According to PBE, Th3P4-type Nd<sub>3</sub>Te<sub>4</sub> has a formation enthalpy of -1.43 eV atom⁻¹. According to r2SCAN+D4, monoclinic double perovskite NbYbSr<sub>2</sub>O<sub>6</sub> has a formation enthalpy of -3.34 eV atom⁻¹. At the r2SCAN+D4 level, tetragonal BaTiO3 in P4mm shows a formation enthalpy of -3.46 eV atom⁻¹. Experiment gives it a formation enthalpy of -394.8 kcal/mol, or -3.424 eV/atom. According to HSEsol, skutterudite Ru<sub>4</sub>CeP<sub>12</sub> has a formation enthalpy of -0.91 eV atom⁻¹. According to optB88-vdW, NdB<sub>4</sub> in P4/mbm, #127 has a formation enthalpy of -0.59 eV atom⁻¹. In the lab, it shows a formation enthalpy of -266 kJ/mol (give or take 0.016, at 298 K). At the revPBE level, CsOH in Cmc2<sub>1</sub>, #36 shows a formation enthalpy of -1.19 eV atom⁻¹. Experimentally, CsOH (Cmcm) has a formation enthalpy of -416.2 kJ/mol (298.15 K). According to SCAN, delta-AuSn in P63/mmc has a formation enthalpy of -0.21 eV atom⁻¹. In experiments on it, the formation enthalpy is -30.5 kJ/mol (at 273 K, by metal solution calorimetry). According to HSE06, chalcopyrite SnZnAs<sub>2</sub> in I-42d, #122 has a formation enthalpy of -0.26 eV atom⁻¹. In the lab, it shows a formation enthalpy of -58.6 kJ/mol. At the vdW-DF-cx level, cubic SnRb<sub>2</sub>Br<sub>6</sub> shows a formation enthalpy of -1.25 eV atom⁻¹. According to revPBE+D3, Mn5Si3-type Y<sub>5</sub>Si<sub>3</sub> has a formation enthalpy of -0.80 eV atom⁻¹. At the HSEsol level, vulcanite CuTe in Pmmn shows a formation enthalpy of -0.14 eV atom⁻¹. As measured, it has a formation enthalpy of -6 kcal/mol (298 K). According to PBE, Pb7O4(BO3)Br3 in C2/c (remark: it relaxed far from the starting structure) has a formation enthalpy of -1.30 eV atom⁻¹. At the r2SCANh level, AlOCl in Pmmn, #59 shows a formation enthalpy of -2.65 eV atom⁻¹. Experimentally, it has a formation enthalpy of -794.8 kJ/mol, or -2.746 eV/atom (powder, 298 K, solution calorimetry). At the PBEsol level, orthorhombic SiSe<sub>2</sub> shows a formation enthalpy of -0.41 eV atom⁻¹. Experiment gives it a formation enthalpy of -180 kJ/mol (298 K, thermochemical tables). According to r2SCAN+D4, CdI2-type TiCl<sub>2</sub> in P-3m1, #164 has a formation enthalpy of -1.85 eV atom⁻¹. In experiments on it, the formation enthalpy is -515.5 kJ/mol, or -1.781 eV/atom (298.15 K). At the PBE level, Nb<sub>3</sub>Se<sub>5</sub>Cl<sub>7</sub> in P2<sub>1</sub>/m, #11 (remark: it relaxed far from the starting structure) shows a formation enthalpy of -1.04 eV atom⁻¹. At the PBE0 level, B1 AgBr shows a formation enthalpy of -0.50 eV atom⁻¹. When it is measured, the formation enthalpy is -100.37 kJ/mol (298 K). According to revPBE, rock salt CaS in Fm-3m, #225 has a formation enthalpy of -2.09 eV atom⁻¹. In experiments on it, the formation enthalpy is -480 kJ/mol (298 K). According to PBE+D3, triclinic AgPd(IO₃)₃ in P1̄, No. 2 has a formation enthalpy of -0.29 eV atom⁻¹. At the r2SCANh level, EuLi<sub>2</sub>GeS<sub>4</sub> in I-42m, #121 shows a formation enthalpy of -1.45 eV atom⁻¹. At the r2SCAN0 level, Al<sub>6</sub>BeO<sub>10</sub> in P2<sub>1</sub>/c, #14 shows a formation enthalpy of -3.35 eV atom⁻¹. In the lab, Al6BeO10 (phase not stated) shows a formation enthalpy of -1344.9 kcal/mol (298 K). According to vdW-DF3-opt2, perovskite ScNdO<sub>3</sub> has a formation enthalpy of -3.73 eV atom⁻¹. At the rVV10 level, Sr2CaWO6 in P21/c shows a formation enthalpy of -3.04 eV atom⁻¹. At the r2SCAN+D3 level, AgTlTe<sub>2</sub> in I-4m2, #119 shows a formation enthalpy of -0.03 eV atom⁻¹. When it is measured, the formation enthalpy is -0.1853 eV/atom (298 K, EMF). At the rVV10 level, rock salt UO shows a formation enthalpy of -2.54 eV atom⁻¹. According to HSE06, B2 RuZr has a formation enthalpy of -0.89 eV atom⁻¹. In the lab, RuZr (Pm-3m) shows a formation enthalpy of -137 kJ/mol, or -0.712 eV/atom (calorimetry). According to PBE0, diaspore (AlO<sub>2</sub>H) in Pnma, #62 has a formation enthalpy of -2.40 eV atom⁻¹. In experiments on it, the formation enthalpy is -1000 kJ/mol (α, orthorhombic, 298.15 K). At the revPBE level, Pd<sub>3</sub>P<sub>2</sub>S<sub>8</sub> in P-3m1, #164 (remark: it relaxed far from the starting structure) shows a formation enthalpy of -0.34 eV atom⁻¹. According to optB86b-vdW, scheelite-type WBaO<sub>4</sub> in I4<sub>1</sub>/a, #88 has a formation enthalpy of -2.82 eV atom⁻¹. In experiments on it, the formation enthalpy is -1703 kJ/mol (298 K). At the HSEsol level, PdCrO2 in R-3m shows a formation enthalpy of -1.71 eV atom⁻¹. At the r2SCAN+rVV10, corrected for spin-orbit coupling level, omeiite (OsAs2) in Pnnm shows a formation enthalpy of -0.28 eV atom⁻¹. At the HSEsol level, NiTa2O6 in P42/mnm shows a formation enthalpy of -2.70 eV atom⁻¹.